Simulation summary

According to PBE+D3(BJ), hexagonal MoZrS4 [No. 187] (using the MoReS4 cell parameters) has a calculated bandgap of 0.00 eV. At the GGA-PBEsol level, orthorhombic FePtNi2 [No. 25] (+0.75% [100] uniaxial strain) shows a distance from iron to the furthest atom in its first coordination sphere of 2.647 Å and a ⟨ε⊥⟩ of -0.265 %. At the r2SCAN+rVV10 level, CaWO4 [I41/a] (at 6 GPa) shows a cell volume per atom of 12.0 A^3/atom. Experimentally, CaWO4 (I41/a) at ambient pressure has a volume of 13.02 Å³/atom (298 K, diffraction). At the PBEsol+D3(BJ) level, tetragonal Ba2ZrTiO6 [No. 123] (at a pressure of 8 GPa) shows a cell volume per atom of 12.8 A^3/atom. At the DFT-LDA level, cubic HgCr2S4 [No. 227] shows a cell volume per atom of 18.1 A^3/atom. According to GGA-PBEsol, LuNi5 [P6/mmm] (-1.2% biaxial strain in the (11-20) plane) has a net magnetization of 0.21 Bohr magnetons per atom. According to MACE-MPA-0 (machine-learned potential), rhombohedral AuVO2 [No. 166] has a second-order elastic constant C44 of 5.66 GPa and a VRH Poisson's ratio of 0.427. According to GGA-PBE, ZnFe2HfO6 [R3] (+0.75% shear strain between [0001] and [11-20]) (remark: doubtful: differences from other cells or methods may come from unequal k-meshes, smearings or other settings) has a largest on-site spin moment of 3.515 μB.